Task: estimate the vdW-DF-cx result for rutile-type CrO2.
Answer: calculated energy band gap 0.00 eV

Task: estimate the G₀W₀@r2SCAN result for defect chalcopyrite Ga2HgSe4 (No. 82) (on the r2SCAN+rVV10 structure).
Answer: calculated energy band gap 2.13 eV
In the lab, it shows a band gap of 1.95 eV.

Q: What does optB86b-vdW give for InBr (indium bromide) (No. 63)?
A: The calculated energy band gap is 1.03 eV.
As measured, it has a band gap of 2.13 eV (single crystal, 2 K, wavelength-modulated absorption).

Task: estimate the HISS result for SrB6 (Pm-3m) (on the r2SCAN structure).
Answer: calculated energy band gap 0.60 eV
In the lab, it shows a band gap of 1.15 eV (cubic hexaboride, single crystal, ARPES).

Q: What does r2SCANh give for spinel CdYb2S4?
A: The calculated energy band gap is 1.02 eV.
Experimentally, it has a band gap of 2.4 eV (powder, 300 K, optical).

Q: What does rev-vdW-DF2 give for Hg3Se2Br2 (No. 12)?
A: The calculated energy band gap is 1.15 eV.
In the lab, it shows a band gap of 2.22 eV (direct).

Q: What does PBE0 give for CuSe3Br (No. 53)?
A: The calculated energy band gap is 2.87 eV.
Experimentally, CuSe3Br (phase not stated) has an optical gap of 2.0 eV (single crystal, 298 K, approximate value, spectral reflectance).

Task: estimate the HSE06 result for BiTl2P2S7 (No. 15) (on the r2SCAN+rVV10 structure).
Answer: calculated energy band gap 2.78 eV